formula	space group	system	theory	remark	result	measured
tetragonal Zr2PtAg	No. 123	cell parameters taken from Zr2PtCu	revPBE	-	computed band-gap energy 0.00 eV	-
Zn4S3Se	P3m1	-	B3LYP	-	computed band-gap energy 2.98 eV	-
hexagonal Lu2NiSn3	No. 194	-	DFT (PBE)	-	magnetic moment 0.00 Bohr magnetons per atom	-
cubic Pd2LiBi	No. 221	-	DFT (PBEsol)	-	volume per atom 16.6 Å³/atom	-
tetragonal CoAgAl2	No. 123	cell parameters taken from CoCuAl2	DFT (PBEsol)	-	average DOS within approximately ±0.2 eV of the Fermi level 0.402 states/eV per atom; Fermi velocity averaged over the Fermi surface 5.633 10⁵ m/s; spin polarization near the Fermi level -13.04 %; maximum atom-resolved spin moment 0.453 Bohr magnetons	-
TaWS4	-	sheet	PET-MAD-S 1.6 (machine-learned potential)	without LO-TO splitting	maximum zone-center phonon frequency (no LO-TO splitting) 393 cm^-1	-
La2WMoN6	Pmm2	+2.4% uniaxial strain along [010]	r2SCAN+rVV10	-	computed band-gap energy 0.00 eV	-
TlAlF4	P4/mmm	+1.5% uniaxial strain along [001]	DFT-LDA	-	computed minimum direct energy gap 4.159 eV	-
rock-salt ScN	Fm-3m	-0.75% biaxial strain in the (001) plane	PET-MAD-S 1.6 (machine-learned potential)	-	lowest ω_opt(Γ) (< 0 if imaginary) 355.4 cm^-1	-
In8SeSTe6	Cmm2	-	HSE06 hybrid DFT	-	computed band-gap energy 0.41 eV	-
cubic AlSb	No. 216	-	MACE-MPA-0 (machine-learned potential)	-	Vickers hardness predicted by an empirical model 3.776 GPa; polycrystalline longitudinal sound velocity 4.591 km s⁻¹; transverse sound velocity v_t of the polycrystalline aggregate 2.461 km s⁻¹; Debye temperature from elastic wave velocities 263.6 K	Knoop hardness = 4 GPa, longitudinal speed of sound = 4.85 km/s (298 K), transverse speed of sound = 2.84 km/s, Debye temperature = 292 K
orthorhombic CoNi3Si8	No. 47	ε_biax = +2% in the (001) plane	DFT (PBE)	-	volume per atom 13.5 Å³/atom	-